compound; symmetry; measured; method; result
GaAlN2; P3m1; Al0.5Ga0.5N (alloy, P63mc): electronic permittivity = 4.4 (film, in the basal plane, infrared ellipsometry); DFT-PBE; "minimum optical phonon frequency ω_min at the Γ point (imaginary modes negative) 182.7 cm^-1; mean electronic dielectric constant ε∞ 5.158; long-wavelength index of refraction (isotropic average) 2.271; birefringence Δn (ne − no) 0.037"
HfVO4; I-4m2; -; SevenNet-0 (machine-learned potential); minimum optical phonon frequency ω_min at the Γ point (imaginary modes negative) -232.1 cm^-1
AlBP2; P3m1, trigonal; -; DFT (LDA); minimum optical phonon frequency ω_min at the Γ point (imaginary modes negative) 127.6 cm^-1
Hg6S5Se; P3m1; -; DFT-PBEsol; minimum optical phonon frequency ω_min at the Γ point (imaginary modes negative) 17.08 cm^-1